Within DFT-PBE, the RbPd2P2(101) surface (I4/mmm) (remark: perhaps lowered by a distortion) is found to have a surface energy per unit area of 0.44 J/m2. BaInSiH (P3m1) was studied in r2SCAN+rVV10, where its D_calc equals 5.07 g/cm^3, its ΔE vs. competing phases equals 8 meV/atom and its cohesive energy equals 3.50 eV/atom. Within DFT (r2SCAN), Ca3(CN2)S2 (C2/m) is found to have a D_calc of 2.47 g/cm^3, a ΔE vs. competing phases of 35 meV/atom and a cohesive energy of 5.38 eV/atom. RaBaH4 (Pmc2_1) was studied in rev-vdW-DF2, where its D_calc equals 5.31 g/cm^3 and its ΔE vs. competing phases equals 2 meV/atom. Within DFT (r2SCAN), BaCuB2O5 (C2) is found to have a heat of formation of -2.41 eV/atom. Hf2Pb (I4/mmm) was studied in r2SCAN+rVV10, where its net spin moment equals 0.00 μ_B/atom. Within HSE06+D3, Pb3Br2F4 (P-3m1) is found to have a heat of formation of -1.88 eV/atom. Within r2SCAN+rVV10, CsCu3O2 (P-3m1) is found to have a D_calc of 4.88 g/cm^3, a ΔE vs. competing phases of 3 meV/atom and a cohesive energy of 3.96 eV/atom. Within DFT (r2SCAN), YZrSb (I4/mmm) (remark: the magnetic order is undecided) is found to have a largest site-resolved magnetic moment of 0.10 μB, a volume magnetization μ_0M of 0.06 T, an abs(P(E_F)) of 26 % and an energy advantage of parallel spin alignment over the best alternative arrangement of 0.0 meV per magnetic atom. K2NiF4 (I4/mmm) was studied in r2SCAN+rVV10, where its V/N equals 14.7 Å^3/atom. As measured, it has a volume of 14.99 Å³/atom (diffraction). WS2:As ([As] = 10^18 cm⁻³, growth temperature 900 °C, anion share 0.1) was studied in VASP (PBEsol), where its log₁₀(p/cm⁻³) equals 17.55 and its supersaturation (μ − μ_sat) equals -0.549 eV. Within DFT (r2SCAN), RbGaO2 (I-42d) is found to have a heat of formation of -2.01 eV/atom.